{"formula": "Ba2Sb2O7", "sg": "Imma", "xc": "r2SCAN", "slope of Eg versus pressure [meV/GPa]": 47.7, "calculated band gap volume deformation potential [eV]": -6.65, "calculated rate of change of the minimum vertical gap with the natural logarithm of volume [eV]": -7.62, "inverse volume compressibility [GPa]": 139}
{"formula": "InCrBr3", "sg": "P21/c", "xc": "r2SCAN+U+rVV10", "slope of Eg versus pressure [meV/GPa]": -152, "calculated band gap volume deformation potential [eV]": 2.89, "calculated rate of change of the minimum vertical gap with the natural logarithm of volume [eV]": 2.83, "logarithmic derivative of the magnetic moment with respect to volume": 0.08, "inverse volume compressibility [GPa]": 19.1}
{"formula": "V3OF7", "sg": "C2221", "xc": "r2SCAN+U", "slope of Eg versus pressure [meV/GPa]": -10.2, "calculated band gap volume deformation potential [eV]": 0.88, "calculated rate of change of the minimum vertical gap with the natural logarithm of volume [eV]": 0.83, "logarithmic derivative of the magnetic moment with respect to volume": 0.13, "inverse volume compressibility [GPa]": 86.3}
{"formula": "CaAl2SiO6", "sg": "C2/c", "xc": "r2SCAN", "slope of Eg versus pressure [meV/GPa]": 58.8, "calculated band gap volume deformation potential [eV]": -3.25, "calculated rate of change of the minimum vertical gap with the natural logarithm of volume [eV]": -3.92, "inverse volume compressibility [GPa]": 55.4}
{"formula": "Sr5Co2N4", "sg": "P4/ncc", "xc": "r2SCAN", "slope of Eg versus pressure [meV/GPa]": 11.0, "calculated band gap volume deformation potential [eV]": -0.64, "calculated rate of change of the minimum vertical gap with the natural logarithm of volume [eV]": -0.66, "logarithmic derivative of the magnetic moment with respect to volume": 0.21, "inverse volume compressibility [GPa]": 57.9}
{"formula": "GdS2", "sg": "P21/c", "xc": "r2SCAN", "slope of Eg versus pressure [meV/GPa]": -51.7, "calculated band gap volume deformation potential [eV]": 4.24, "calculated rate of change of the minimum vertical gap with the natural logarithm of volume [eV]": 3.55, "logarithmic derivative of the magnetic moment with respect to volume": 0.02, "inverse volume compressibility [GPa]": 82.0}
{"formula": "Sr3MgV2O9", "sg": "P-3m1", "xc": "r2SCAN", "slope of Eg versus pressure [meV/GPa]": 8.7, "calculated band gap volume deformation potential [eV]": -1.31, "calculated rate of change of the minimum vertical gap with the natural logarithm of volume [eV]": -2.21, "inverse volume compressibility [GPa]": 151}
{"formula": "LaCu3Rh4O12", "sg": "Im-3", "xc": "r2SCAN", "slope of Eg versus pressure [meV/GPa]": 0.8, "calculated band gap volume deformation potential [eV]": -0.19, "calculated rate of change of the minimum vertical gap with the natural logarithm of volume [eV]": -0.34, "inverse volume compressibility [GPa]": 232}
{"formula": "Ag2O3", "sg": "Fdd2", "xc": "r2SCAN", "slope of Eg versus pressure [meV/GPa]": 5.7, "calculated band gap volume deformation potential [eV]": -0.48, "calculated rate of change of the minimum vertical gap with the natural logarithm of volume [eV]": -0.01, "inverse volume compressibility [GPa]": 84.3}
{"formula": "CaLaSbTe", "sg": "R3m", "xc": "r2SCAN+rVV10", "slope of Eg versus pressure [meV/GPa]": -61.8, "calculated band gap volume deformation potential [eV]": 2.85, "calculated rate of change of the minimum vertical gap with the natural logarithm of volume [eV]": 2.14, "inverse volume compressibility [GPa]": 46.2}
{"formula": "ordered MgTe0.5Se0.5", "sg": "P4/mmm", "xc": "r2SCAN", "slope of Eg versus pressure [meV/GPa]": 15.2, "calculated band gap volume deformation potential [eV]": -0.86, "calculated rate of change of the minimum vertical gap with the natural logarithm of volume [eV]": -1.14, "inverse volume compressibility [GPa]": 56.7}
{"formula": "AgMg(CO3)2", "sg": "P-1", "xc": "r2SCAN", "slope of Eg versus pressure [meV/GPa]": 11.6, "calculated band gap volume deformation potential [eV]": -0.99, "calculated rate of change of the minimum vertical gap with the natural logarithm of volume [eV]": -0.11, "logarithmic derivative of the magnetic moment with respect to volume": 0.11, "inverse volume compressibility [GPa]": 85.0}
{"formula": "KNiPaS3", "sg": "Cmcm", "xc": "r2SCAN", "slope of Eg versus pressure [meV/GPa]": 17.2, "calculated band gap volume deformation potential [eV]": -0.64, "calculated rate of change of the minimum vertical gap with the natural logarithm of volume [eV]": -0.20, "inverse volume compressibility [GPa]": 37.2}
{"formula": "Ba3Co2O8", "sg": "R-3m", "xc": "r2SCAN+U", "slope of Eg versus pressure [meV/GPa]": -5.4, "calculated band gap volume deformation potential [eV]": 0.42, "calculated rate of change of the minimum vertical gap with the natural logarithm of volume [eV]": 0.44, "inverse volume compressibility [GPa]": 77.7}
{"formula": "V2(PO4)(P2O7)", "sg": "P-1", "xc": "r2SCAN+U", "slope of Eg versus pressure [meV/GPa]": -5.8, "calculated band gap volume deformation potential [eV]": 0.49, "calculated rate of change of the minimum vertical gap with the natural logarithm of volume [eV]": 0.58, "logarithmic derivative of the magnetic moment with respect to volume": 0.17, "inverse volume compressibility [GPa]": 83.8}
{"formula": "Cd5ZnO6", "sg": "C2/m", "xc": "r2SCAN", "slope of Eg versus pressure [meV/GPa]": 16.0, "calculated band gap volume deformation potential [eV]": -2.43, "calculated rate of change of the minimum vertical gap with the natural logarithm of volume [eV]": -2.35, "inverse volume compressibility [GPa]": 152}
{"formula": "C8H16N2O3", "sg": "P-1", "xc": "r2SCAN+rVV10", "slope of Eg versus pressure [meV/GPa]": -11.9, "calculated band gap volume deformation potential [eV]": 0.18, "calculated rate of change of the minimum vertical gap with the natural logarithm of volume [eV]": 0.74, "inverse volume compressibility [GPa]": 14.9}
{"formula": "BiCu2GaSe4", "sg": "I-42m", "xc": "r2SCAN+rVV10", "slope of Eg versus pressure [meV/GPa]": -23.6, "calculated band gap volume deformation potential [eV]": 1.50, "calculated rate of change of the minimum vertical gap with the natural logarithm of volume [eV]": 0.92, "inverse volume compressibility [GPa]": 63.3}
{"formula": "WMo3Te2Se6", "sg": "P-6m2", "xc": "r2SCAN+rVV10", "slope of Eg versus pressure [meV/GPa]": 20.0, "calculated band gap volume deformation potential [eV]": -0.76, "calculated rate of change of the minimum vertical gap with the natural logarithm of volume [eV]": -2.02, "inverse volume compressibility [GPa]": 37.9}
{"formula": "ZrNF", "sg": "P21/c", "xc": "r2SCAN", "slope of Eg versus pressure [meV/GPa]": 7.2, "calculated band gap volume deformation potential [eV]": -1.14, "calculated rate of change of the minimum vertical gap with the natural logarithm of volume [eV]": -1.66, "inverse volume compressibility [GPa]": 157}
{"formula": "Sr2PdHfO6", "sg": "Fm-3m", "xc": "r2SCAN", "slope of Eg versus pressure [meV/GPa]": 26.3, "calculated band gap volume deformation potential [eV]": -4.64, "calculated rate of change of the minimum vertical gap with the natural logarithm of volume [eV]": -4.64, "inverse volume compressibility [GPa]": 176}
{"formula": "LaAuOTe", "sg": "Cmme", "xc": "r2SCAN", "slope of Eg versus pressure [meV/GPa]": -24.9, "calculated band gap volume deformation potential [eV]": 1.77, "calculated rate of change of the minimum vertical gap with the natural logarithm of volume [eV]": 1.99, "inverse volume compressibility [GPa]": 71.1}
{"formula": "PtO2", "sg": "R-3m", "xc": "r2SCAN+rVV10", "slope of Eg versus pressure [meV/GPa]": -40.7, "calculated band gap volume deformation potential [eV]": 2.43, "calculated rate of change of the minimum vertical gap with the natural logarithm of volume [eV]": -0.11, "inverse volume compressibility [GPa]": 59.6, "lab value": "PtO2 (Pa-3): bulk modulus = 314 GPa"}
{"formula": "La3FeSiS7", "sg": "P63", "xc": "r2SCAN", "slope of Eg versus pressure [meV/GPa]": -6.9, "calculated band gap volume deformation potential [eV]": 0.45, "calculated rate of change of the minimum vertical gap with the natural logarithm of volume [eV]": 0.44, "logarithmic derivative of the magnetic moment with respect to volume": 0.24, "inverse volume compressibility [GPa]": 65.6}
{"formula": "C10H28Co2N2O18", "sg": "P-1", "xc": "r2SCAN+U+rVV10", "slope of Eg versus pressure [meV/GPa]": -14.2, "calculated band gap volume deformation potential [eV]": 0.37, "calculated rate of change of the minimum vertical gap with the natural logarithm of volume [eV]": 0.48, "logarithmic derivative of the magnetic moment with respect to volume": -0.01, "inverse volume compressibility [GPa]": 25.9}
{"formula": "ZnMn3O7", "sg": "R-3", "xc": "r2SCAN+U+rVV10", "slope of Eg versus pressure [meV/GPa]": 16.6, "calculated band gap volume deformation potential [eV]": -1.70, "calculated rate of change of the minimum vertical gap with the natural logarithm of volume [eV]": -2.32, "logarithmic derivative of the magnetic moment with respect to volume": 0.24, "inverse volume compressibility [GPa]": 103}
{"formula": "Tb7RhI12", "sg": "R-3", "xc": "r2SCAN+rVV10", "remark": "4f levels left out", "slope of Eg versus pressure [meV/GPa]": -136, "calculated band gap volume deformation potential [eV]": 2.58, "inverse volume compressibility [GPa]": 19.0}
{"formula": "CaGa2GeO6", "sg": "C2/c", "xc": "r2SCAN", "slope of Eg versus pressure [meV/GPa]": 48.7, "calculated band gap volume deformation potential [eV]": -5.04, "calculated rate of change of the minimum vertical gap with the natural logarithm of volume [eV]": -5.00, "inverse volume compressibility [GPa]": 103}
{"formula": "defect chalcopyrite CdAl2Se4", "sg": "I-4", "xc": "r2SCAN+rVV10", "slope of Eg versus pressure [meV/GPa]": 68.5, "calculated band gap volume deformation potential [eV]": -2.81, "calculated rate of change of the minimum vertical gap with the natural logarithm of volume [eV]": -2.81, "inverse volume compressibility [GPa]": 41.0, "lab value": "bulk modulus = 52.1 GPa (tetragonal, chalcopyrite type, Birch-Murnaghan fit)"}
{"formula": "cubic BaSnO3", "sg": "Pm-3m", "xc": "r2SCAN", "slope of Eg versus pressure [meV/GPa]": 82.1, "calculated band gap volume deformation potential [eV]": -13.0, "calculated rate of change of the minimum vertical gap with the natural logarithm of volume [eV]": -12.7, "inverse volume compressibility [GPa]": 159, "lab value": "bulk modulus = 178 GPa (cubic perovskite, powder, high-pressure x-ray diffraction)"}
{"formula": "HfSn(PO4)2", "sg": "C2/m", "xc": "r2SCAN", "slope of Eg versus pressure [meV/GPa]": 102, "calculated band gap volume deformation potential [eV]": -5.58, "calculated rate of change of the minimum vertical gap with the natural logarithm of volume [eV]": -6.16, "inverse volume compressibility [GPa]": 54.7}
{"formula": "MgVSi2O6", "sg": "C2/c", "xc": "r2SCAN+U", "slope of Eg versus pressure [meV/GPa]": -7.0, "calculated band gap volume deformation potential [eV]": 0.86, "calculated rate of change of the minimum vertical gap with the natural logarithm of volume [eV]": 0.88, "logarithmic derivative of the magnetic moment with respect to volume": 0.21, "inverse volume compressibility [GPa]": 122}